{"formula": "Fe5Ni", "sg": "P-6m2", "case": "using the Ru5Ni cell parameters", "xc": "GGA-PBEsol", "largest spin moment on one atom [μB]": 2.813}
{"formula": "Ag3MnF6", "sg": "R-3", "xc": "PBE+U", "largest spin moment on one atom [μB]": 4.280}
{"formula": "Mg2IrNiO6", "sg": "P21/c", "xc": "PBE+U", "largest spin moment on one atom [μB]": 1.700}
{"formula": "KFeSn3O8", "sg": "Cm", "xc": "PBE+U", "largest spin moment on one atom [μB]": 4.300}
{"formula": "MnCdC2O6", "sg": "R-3", "case": "using the MnFeC2O6 cell parameters", "xc": "HSE03", "largest spin moment on one atom [μB]": 4.153}
{"formula": "KLaCr2O6", "sg": "P4/mmm", "case": "at a pressure of 2 GPa", "xc": "HSE", "largest spin moment on one atom [μB]": 1.758}
{"formula": "EuLa4Zn2Bi", "sg": "I4/mcm", "xc": "PBE+U", "largest spin moment on one atom [μB]": 6.760}
{"formula": "CdMnSeTe", "sg": "I-4m2", "case": "on the lattice of CdZnSeTe", "xc": "GGA-PBE", "largest spin moment on one atom [μB]": 4.265}
{"formula": "MnSnTa2O8", "sg": "C2/m", "case": "AFM, alternating (001) planes", "xc": "HSE", "largest spin moment on one atom [μB]": 4.561}
{"formula": "LaNi5In", "sg": "P6_3/mmc", "xc": "GGA-PBE", "largest spin moment on one atom [μB]": 0.240}
{"formula": "RbMn3NbO9", "sg": "Pmn2_1", "xc": "PBE+U", "largest spin moment on one atom [μB]": 3.390}
{"formula": "Mn2PtPd", "sg": "Pmmm", "case": "+3.6% axial strain in the [100] direction", "xc": "LDA", "largest spin moment on one atom [μB]": 3.445, "experiment": "unstrained Mn2PtPd (L1_0 (CuAu-I type), Pt/Pd disordered, P4/mmm): ordered moment = 4.093 μB (for Mn, 296 K, neutron powder diffraction)"}
{"formula": "BaSr2Mn6O12", "sg": "P3", "xc": "r²SCAN", "largest spin moment on one atom [μB]": 3.860}
{"formula": "Rb2Cr6O13", "sg": "C2/m", "xc": "r²SCAN", "largest spin moment on one atom [μB]": 2.380}
{"formula": "Bi2CoAlO6", "sg": "Pmm2", "xc": "LDA", "remark": "not the ground state", "largest spin moment on one atom [μB]": 2.859}
{"formula": "Zn2NiO3", "sg": "P-3m1", "xc": "LDA", "largest spin moment on one atom [μB]": 1.495}